Computed values

KCu₁₅Ga₁₆Te₃₂ in P4̄, #81 was studied in HSEsol, where its volume per atom equals 27 Å3/atom.
Within r2SCAN+U, tetragonal spinel CuRh₂O₄ is found to have an incompressibility of 172 GPa.
Within r2SCAN, MnN in P4/mmm is found to have a ρ_calc of 5.67 g/cm3, a signed distance to the hull of all other phases (positive above) of 94 meV/atom, a cohesive energy Ec of 4.50 eV per atom and a density of states at the Fermi energy of 0.31 per eV per atom.
Lu₆WO₁₂ in R3̄, #148 was studied in r2SCAN, where its ΔHf equals -3.6 eV per atom.
MnAuTe₄ in P2/m, #10 was studied in PBEsol, where its ΔHf equals -0.1 eV per atom.
TiNiAl₂ in Cmcm, #63 was studied in r2SCAN+rVV10, where its average energy of a set of vacancies equals 1.64 eV.
PtCuAs₄ in P2₁/c, #14 was studied in r2SCAN, where its ρ_calc equals 8.64 g/cm3, its signed distance to the hull of all other phases (positive above) equals 82 meV/atom, its cohesive energy Ec equals 3.73 eV per atom and its density of states at the Fermi energy equals 0.40 per eV per atom.
Ge₂SeS₂(100) surface in P2₁/c, #14 was studied in r2SCAN, where its VBM depth below vacuum equals 6.1 eV.
BaCd4Al12S21 in Fmm2 was studied in r2SCAN, where its shear modulus μ equals 22 GPa and its tensile modulus equals 55 GPa.
low-temperature monoclinic BiPO₄ was studied in HSE06, where its theoretical VBM–CBM gap equals 5.3 eV. In experiments on it, the band gap is 3.92 eV (powder, diffuse reflectance).
Within r2SCAN+rVV10, In7GeCAs7S32 in P1 is found to have a volume per atom of 25 Å3/atom.
LiBiO₂(OH)₂ in C2/m, #12 was studied in r2SCAN+rVV10, where its incompressibility equals 53 GPa.
Within r2SCAN+rVV10, Na₂LiBa₄AgTe₄F₄ in P4̄m2, #115 is found to have a ΔHf of -2.5 eV per atom.
Cu3Al15TeS23 in P1 was studied in HSE06, where its theoretical VBM–CBM gap equals 2.6 eV.
LuW₁₅O₄₈ in P1, #1 was studied in r2SCAN+U, where its volume per atom equals 14 Å3/atom.
Within r2SCAN, SrRh₄Si₃ in P4/mmm, #123 is found to have a volume per atom of 17 Å3/atom.